Computed values

We ran DFT (PBEsol) on FeIr (R3̄m, no. 166) and found that its atomic volume is 12.8 A^3/atom.
When a two-dimensional structure of MoWS₂Se₂ (+2.25% biaxial strain in its plane) is calculated with LDA (VWN), the CBM effective mass is 0.37 m₀.
When Heusler AlFe₂Mn (Fm3̄m, no. 225) is calculated with DFT (PBE) (remark: not the ground state; doubtful), the DOS within ~0.2 eV of EF is 0.366 states/eV per atom and the spin polarization around the Fermi energy is 79.15 %.
We ran PET-OMAD-S (machine-learned potential) on MoRe (Pm-3m) and found that its bulk modulus K is 310 GPa.
We ran DFT (PBEsol) on GaInCu₂O₄ (P3̄m1, no. 164) (+2% uniaxial strain along [0001], other dimensions held) and found that its average nearest-neighbor distance is 1.924 angstrom, its min. In–1NN distance is 2.162 angstrom and its longest In bond length in the first coordination shell is 2.162 angstrom.
We ran LAK on Ta₃ZrSi₄ (Pmmm, no. 47) and found that its DOS within ~0.2 eV of EF is 0.324 states/eV per atom.
We ran GLLB-SC on InBAl₂As₄ (Pm, no. 6) (-2.4% uniaxial strain along [100], other dimensions held) and found that its calculated bandgap is 0.98 eV.
When Ga₃In₅Se₈ (P3m1, no. 156) is calculated with PET-OMAD-S+D3(BJ) (machine-learned potential), the enthalpy of formation is -0.44 eV per atom.
When cubic niobium(IV) carbide is calculated with DFT (r2SCAN) (remark: without LO-TO splitting), the highest phonon wavenumber at q = 0 (without LO–TO splitting) is 513 cm^-1. As measured, it has a zone-centre TO phonon of 17 THz (zone-centre optical mode, TO and LO not distinguished).
We ran DFT (PBE) on a two-dimensional structure of NiSe (nickel monoselenide) (+1% biaxial strain in its plane) and found that its average nearest-neighbor distance is 2.342 angstrom, its distance between the outermost atomic planes is 2.541 angstrom, its min. Ni–1NN distance is 2.342 angstrom and its longest Ni bond length in the first coordination shell is 2.342 angstrom.
When Janus SnSSe (P3m1, no. 156) (-1.5% biaxial strain in the (0001) plane) is calculated with PBE+D3(BJ), the CBM effective mass is 0.32 m₀.
When WHfO₄ (Cmmm, no. 65) (-1% biaxial strain in the (001) plane) is calculated with DFT (r2SCAN), the longest W bond length in the first coordination shell is 2.051 angstrom and the out-of-plane strain ε⊥ for the (001) orientation is 1.238 %.
When Cd2Zn2S3Se (P3m1) (+2.4% uniaxial strain along [1-100]) is calculated with PBE+D3(BJ), the calculated bandgap is 0.84 eV.
We ran DFT (PBEsol) on CoMnSc₁₂Te₄ (P6̄2m, no. 189) (at 2 GPa) and found that its lattice parameter a is 7.569 angstrom, its length of lattice vector c is 7.417 angstrom, its mass per unit volume is 5.252 g/cm^3, its average nearest-neighbor distance is 2.778 angstrom, its min. Co–1NN distance is 2.567 angstrom and its longest Co bond length in the first coordination shell is 2.567 angstrom.
When a sheet of Bi2Te3 (+1% uniaxial strain along a shortest lattice vector) is calculated with DFT (PBEsol), the EA is 4.52 eV.
When L12 GaPt₃ is calculated with DFT (PBE), the Fermi-surface average of vF is 3.577 10⁵ m/s.
When Mo₂Se₃Te (P3m1, no. 156) is calculated with GW (G₀W₀@PBE) (remark: doubtful), the calculated bandgap is 0.94 eV. As measured, Mo2Se3Te (alloy, P63/mmc) has an optical gap of 1.42 eV (1 layer, photoluminescence peak).
When SnAuZnLi (F4̄3m, no. 216) (at 6 GPa) is calculated with DFT (PBEsol), the atomic volume is 16.1 A^3/atom.
When HfSnTi2O8 (P2) is calculated with PET-OMat-S (machine-learned potential), the atomic volume is 13.0 A^3/atom.
When VRbBr₃ (P6₃/mmc, no. 194) is calculated with DFT (PBE), the net spin moment is 0.60 μB/atom.
When BaCuTiO4 (I4mm) is calculated with MACE-MPA-0 (machine-learned potential), the enthalpy of formation is -2.07 eV per atom.
When TiHf₂Se₄Te₂ (P3m1, no. 156) (+2.4% biaxial strain in the (0001) plane, other dimensions held) is calculated with DFT-LDA, the calculated bandgap is 0.00 eV.
When VTiO₄ (Cmmm, no. 65) (+0.75% biaxial strain in the (100) plane) is calculated with DFT (PBE), the atomic volume is 10.5 A^3/atom.
When antifluorite sodium monoxide (+1.5% shear strain between [001] and [110]) is calculated with r2SCAN+D3(BJ), the strain-induced change in total energy is 0.246 meV per atom and the τ is 0.465 GPa.
We ran EAM (force field) on Al₂Cu₂Ti₃ (I4mm, no. 107) (remark: without LO-TO splitting) and found that its highest phonon wavenumber at q = 0 (without LO–TO splitting) is 277 cm^-1.
When InS (indium(II) sulfide) (P6̄m2, no. 187) (+1.5% biaxial strain in the (0001) plane) is calculated with DFT-LDA, the atomic volume is 25.4 A^3/atom. In experiments on unstrained InS (Pnnm), the volume is 23.29 Å³/atom (diffraction).
When Cd₃BeS₂Se₂ (P3m1, no. 156) (+0.5% biaxial strain in the (11-20) plane) is calculated with PET-OMAD-S (machine-learned potential), the strain-induced change in total energy is 0.321 meV per atom and the direction-averaged in-plane stress σip (positive for tension) is 0.449 GPa.
When alpha-sodium aluminum dioxide is calculated with DFT (PBE), the lattice parameter a is 2.900 angstrom, the length of lattice vector c is 16.08 angstrom, the mass per unit volume is 3.487 g/cm^3, the average nearest-neighbor distance is 2.058 angstrom, the min. Al–1NN distance is 1.956 angstrom and the longest Al bond length in the first coordination shell is 1.956 angstrom. Experimentally, it has a = 2.868, c = 15.88 Å (α-NaFeO2 type, high-pressure form, synthesised at 110 kbar and 900 C) and a density of 3.61 g/cm³ (α-NaFeO2 type, high-pressure form, synthesised at 110 kbar and 900 C).
We ran DFT (r2SCAN) on CuNi7 (Fm-3m) and found that its bulk modulus K is 212 GPa.
We ran DFT (PBEsol) on Ni₃Pt₂Co (Cm, no. 8) (+2.4% biaxial strain in the (100) plane, other dimensions held) and found that its net spin moment is 0.76 μB/atom.
When CdHgSb (F4̄3m, no. 216) (on the lattice of AgCdSb) is calculated with DFT-LDA, the DOS within ~0.2 eV of EF is 0.416 states/eV per atom and the Fermi-surface average of vF is 10.45 10⁵ m/s.
We ran r2SCAN+D3(BJ) on HgK₆Te₄ (P6₃mc, no. 186) and found that its CBM effective mass is 0.32 m₀.